Simulation summary

K4CuCrS4 (I222), -1% biaxial strain in the (001) plane | DFT-LDA | density of states within about 0.2 eV of the Fermi level: 0.446 states/eV per atom | spin polarisation near the Fermi level: 100 % | largest spin moment on one atom: 2.936 μB | energy relative to the unstrained cell: 0.699 meV/atom | mean in-plane stress, positive in tension: -0.580 GPa
face-centered cubic palladium | optB86b-vdW | density of states at the Fermi level: 2.459 states/eV per atom | mean Fermi velocity: 2.633 10⁵ m/s | shear modulus (Hill average): 47.37 GPa | Young's modulus (Hill average): 131.2 GPa | elastic constant C11: 224.8 GPa | elastic constant C12: 171.0 GPa; vs measured: shear modulus = 48 GPa (polycrystal, 298 K), Young's modulus = 123 GPa (polycrystal, conventional grain size), C11 = 227.1 GPa (fcc, 298 K), C12 = 176.1 GPa (0 K, low-temperature limit)
ordered Hf0.5Ti0.5O2 (Pmc21) | r2SCAN meta-GGA (remark: without LO-TO splitting) | highest zone-center phonon frequency: 986 cm-1
Co2FeNi (P4/mmm), -2% uniaxial strain parallel to [100] | DFT-LDA | net magnetic moment: 1.47 μB/atom
AgB2C2In (P-3m1), at 3 gigapascals | GGA-PBEsol | lattice constant a: 2.802 Å | lattice constant c: 9.455 Å | density: 6.931 g/cm³ | mean distance to the nearest neighbour: 1.988 Å
InAlSb2 (Cm), +1.5% biaxial strain in the (010) plane | HSE06@PBE | calculated band gap: 0.89 eV
manganese(II) titanate (R3c) | TPSS | net magnetic moment: 0.00 μB/atom
BaCl2F2Pb (R-3m) | GGA-PBEsol | volume: 25.1 Å³/atom